Calculated properties

With r2SCAN meta-GGA, we obtain for Cu4AuSn in C2 (remark: doubtful) a mixing energy relative to Au5Sn and Cu5Sn in the R32 structure of -19.03 meV atom⁻¹. Calculations on the (100) PbSnSe2 surface in P4/nmm, no. 129 (8.5 Å thin film) with DFT-LDA yield an electron affinity of 4.02 eV. Calculations on the (11-20) MgPbSSe surface in P-6m2, no. 187 (4.0 Å thin film) with DFT (PBEsol) yield an IP of 5.42 eV. Calculations on Pd2In3 in P-3m1, no. 164 with HSE06 hybrid DFT yield a density of electronic states g(E) within roughly 0.4 eV on either side of the Fermi level of 0.236 states/eV per atom. With r2SCAN meta-GGA, we obtain for Nb2MnPd9 in P4/mmm, no. 123 a density of electronic states g(E) within roughly 0.4 eV on either side of the Fermi level of 0.560 states/eV per atom, a DOS spin polarization near E_F of 8.91 % and a largest local magnetic moment (spin contribution) of 4.427 Bohr magnetons. With r2SCAN meta-GGA, we obtain for Ru2Ni6InSi15 in Cm, no. 8 a density of electronic states g(E) within roughly 0.4 eV on either side of the Fermi level of 0.237 states/eV per atom. With HSE06 hybrid DFT, we obtain for the (10-11) In2Te3 surface in R-3c, no. 167 (9.2 Å thin film) an IP of 5.81 eV. Calculations on beryllium at the silicon position (Be(Si)) in Hf5Si3 in P63/mcm, no. 193 (1 in every 12 substituted) with DFT (PBEsol) yield a ΔE_sub of 1.96 eV. Calculations on the (001) VB3 surface in C2/m, no. 12 (16.5 Å thin film) with HSE06 hybrid DFT yield a calculated band gap E_g of 0.00 eV. Calculations on MgZr5Zn4 in P4/mmm, no. 123 with DFT-LDA (remark: doubtful: it includes the strain energy of another functional's geometry) yield an enthalpy of formation of -0.20 eV atom⁻¹. With OFR2, we obtain for platinum at the indium position (Pt(In)) in cubic InN (1 in every 27 substituted) (remark: doubtful) a net magnetic moment of the simulation cell (spin only) of 1 Bohr magnetons and a largest local magnetic moment (spin contribution) of 0.445 Bohr magnetons. With DFT (PBEsol), we obtain for the (11-20) Ga2NAs surface in R3m, no. 160 (7.2 Å thin film) an IP of 4.92 eV. Calculations on Li3PO4 in I-42m, no. 121 with MACE-MPA-0 (machine-learned potential) yield an average volume per atom of 10.1 Å³/atom. In experiments on Li3PO4 (Pnma), the volume is 9.93 Å³/atom (diffraction). Calculations on Pd4CuAl3 in P4/mmm, no. 123 with PET-OMAD-S (machine-learned potential) yield a bulk modulus B_0 of 158 GPa. With DFT (PBEsol), we obtain for the (100) Sr2CuCrO3S surface in P4/nmm, no. 129 (5.8 Å thin film) a surface energy per unit area of 0.97 J/m². With r²SCAN+SOC, we obtain for the (100) surface of TiTaMo4 in Cmmm (8.9 Å film) (remark: doubtful) a density of electronic states g(E) within roughly 0.2 eV on either side of the Fermi level of 0.789 states/eV per atom.